LaIrSi3 in I4mm / r2SCAN / volume per atom 18.1 Å³ per atom [expt.: volume 18.04 Å³/atom (diffraction)]
fluorite-type LuH2 in Fm-3m / r2SCAN / volume per atom 10.4 Å³ per atom [expt.: volume 10.62 Å³/atom (diffraction)]
alpha-Sn in No. 227, under uniaxial strain of -1% in the [111] direction / r2SCAN / volume per atom 35.2 Å³ per atom [expt.: unstrained Sn (Fd-3m): volume 34.19 Å³/atom (diffraction)]
Li2HCl in No. 123 / PBEsol / volume per atom 13.3 Å³ per atom
HfTiN2 in R3m / PBEsol / volume per atom 13.1 Å³ per atom
Rb2PtSe2 in Immm / PBEsol / volume per atom 28.7 Å³ per atom
K4HI3 in No. 221 / AM05 / volume per atom 42.4 Å³ per atom
TiTaNbC3 in No. 107 / PBEsol / volume per atom 10.7 Å³ per atom
AgAuS in No. 63 / PET-OMAD-S (machine-learned potential) / volume per atom 19.8 Å³ per atom
L10 NiCu / PBEsol / volume per atom 10.8 Å³ per atom
A15 Mo3Al in Pm-3n, at 12 GPa / r2SCAN / volume per atom 14.4 Å³ per atom
rock-salt LiI, under 1 GPa / PET-OMAD-S (machine-learned potential) / volume per atom 24.6 Å³ per atom [expt.: LiI (Fm-3m) at ambient pressure: volume 27.00 Å³/atom (diffraction)]
PtAuCu6 in No. 225 / LDA / volume per atom 12.1 Å³ per atom
GePdSi in No. 129 / MACE-MPA-0 (machine-learned potential) / volume per atom 16.7 Å³ per atom
InBNP in No. 160 / PET-OMAD-S (machine-learned potential) / volume per atom 13.7 Å³ per atom
ScAg2Mg in Fm-3m / PBEsol / volume per atom 18.4 Å³ per atom
zinc-blende AlAs in F-43m, -1.2% uniaxial strain along [110] / PBEsol / volume per atom 22.8 Å³ per atom [expt.: unstrained AlAs (F-43m): volume 22.67 Å³/atom (diffraction)]
CdHgSSe in No. 156 / PBEsol / volume per atom 26.9 Å³ per atom
NiRhAl2 in No. 123 / PBEsol / volume per atom 12.6 Å³ per atom
ordered Mg0.5Cd0.5S in No. 156, under uniaxial strain of +1.5% in the [0001] direction / RPBE / volume per atom 25.8 Å³ per atom
InTe in Fm-3m / PBEsol / volume per atom 29.2 Å³ per atom [expt.: volume 29.22 Å³/atom (diffraction)]
NaCl-type BaO, under 3 GPa / LDA / volume per atom 19.7 Å³ per atom
CsK2P in Fm-3m / r2SCAN / volume per atom 33.6 Å³ per atom
Pt in No. 225, under 5 GPa / WC / volume per atom 14.9 Å³ per atom [expt.: Pt (Fm-3m) at ambient pressure: volume 15.08 Å³/atom (diffraction)]
beta-cristobalite SiO2 in No. 122 / r2SCAN / volume per atom 15.0 Å³ per atom [expt.: SiO2 (P3221): volume 12.57 Å³/atom (diffraction)]
InAl2P3 in No. 44 / GFN1-xTB (tight binding) / volume per atom 23.0 Å³ per atom
alpha-Sc, under uniaxial strain of -3% in the [0001] direction / PBEsol / volume per atom 23.2 Å³ per atom [expt.: unstrained Sc (P63/mmc): volume 24.81 Å³/atom (diffraction)]
fcc Rb / rev-vdW-DF2 / volume per atom 85.9 Å³ per atom [expt.: Rb (Im-3m): volume 88.14 Å³/atom (77 K, diffraction)]
B3 AlP / PET-OMAD-S (machine-learned potential) / volume per atom 20.5 Å³ per atom
graphite (C) in P63/mmc, +1.5% biaxial strain in the (0001) plane / rev-vdW-DF2 / volume per atom 9.0 Å³ per atom [expt.: unstrained C (P63/mmc): volume 8.82 Å³/atom (diffraction)]
β-LiAl, under 20 GPa / RPBE / volume per atom 12.7 Å³ per atom
Sm-type Li / PBEsol / volume per atom 20.2 Å³ per atom [expt.: volume 21.06 Å³/atom (20 K, diffraction)]